{"formula": "otavite (CdCO₃)", "case": "-3.6% (101̄0) biaxial strain", "xc": "HSE06@PBE", "computed band-gap energy [eV]": 4.46}
{"formula": "NaSb3O9", "sg": "P6/mmm", "xc": "GGA-PBEsol", "remark": "without LO-TO splitting", "ω_max(Γ) [cm⁻¹]": 760}
{"formula": "NaNbN2", "sg": "R-3m", "case": "+1% biaxial strain in the (0001) plane", "xc": "GGA-PBEsol", "total energy per atom referenced to zero strain [meV atom⁻¹]": 3.287, "mean in-plane stress σ_∥ (positive = tensile) [GPa]": 4.617}
{"formula": "Au3Ag4In5", "sg": "P3m1", "case": "+1% biaxial strain in the (0001) plane, other dimensions held", "xc": "PBE+D3(BJ)", "average nearest-neighbor distance ⟨d_NN⟩ [angstrom]": 2.938, "distance from silver to the closest atom in its first coordination shell [angstrom]": 2.842, "first-shell Ag bond distance (max.) [angstrom]": 3.117}
{"formula": "Sn4SiGe3N8", "sg": "P1", "xc": "MACE-MPA-0 (machine-learned potential)", "formation energy [eV/atom]": -0.09}
{"formula": "rhombohedral NiO₈ICl", "sg": "R3", "xc": "r²SCAN+rVV10", "net magnetic moment μ [μ_B/atom]": 0.18}
{"formula": "rhombohedral In₂NSb", "sg": "R3m", "xc": "GGA-PBE", "remark": "doubtful", "Fermi velocity averaged over the Fermi surface [10⁵ m/s]": 5.176}
{"formula": "monoclinic SnGeSSe", "sg": "Pm", "case": "-2% (001) biaxial strain", "xc": "rev-vdW-DF2", "harmonic average of the effective mass of holes over crystal directions [m_0]": 0.403, "total energy per atom referenced to zero strain [meV atom⁻¹]": 5.869, "mean in-plane stress σ_∥ (positive = tensile) [GPa]": -1.934}
{"formula": "monoclinic Ga₅AlP₆", "sg": "Cm", "case": "-3% [010] uniaxial strain, lateral dimensions fixed", "xc": "PBE+D3", "remark": "doubtful", "average electron effective mass [m_0]": 0.35}
{"formula": "Ge2InGaTe5", "sg": "P3m1", "case": "+2.25% biaxial strain in the (0001) plane", "xc": "LDA", "remark": "doubtful", "D(E) averaged from about 0.2 eV below to about 0.2 eV above E_F [states/eV per atom]": 0.335}
{"formula": "tetragonal Hg₅Se₄Te", "sg": "I4̄m2", "case": "uniaxial strain ∥ [001]: +1%", "xc": "LDA", "computed band-gap energy [eV]": 0.00}
{"formula": "B1 PbSe", "case": "P = 1.5 GPa", "xc": "GFN1-xTB (tight binding)", "V/N [Å^3/atom]": 25.6, "lab value": "PbSe (Fm-3m) at ambient pressure: volume 28.45 Å³/atom (120 K, diffraction)"}
{"formula": "hexagonal Ta₃HfC₂", "sg": "P6₃/mmc", "xc": "AM05", "V/N [Å^3/atom]": 14.0}
{"formula": "MoVS4", "sg": "P-6m2", "case": "-2.4% biaxial strain in the (0001) plane", "xc": "r²SCAN", "D(E) averaged from about 0.2 eV below to about 0.2 eV above E_F [states/eV per atom]": 0.124, "spin polarization ratio near the Fermi energy [%]": -40.72, "maximum spin magnetic moment on a single atom [Bohr magnetons]": 0.813}
{"formula": "trigonal Cu₃In₂GaO₆", "sg": "P3̄m1", "xc": "GGA-PBEsol", "incompressibility [GPa]": 141}
{"formula": "Sn3GeSSe7", "case": "sheet", "xc": "PBE+D3(BJ)", "remark": "doubtful", "ionization potential [eV]": 6.06}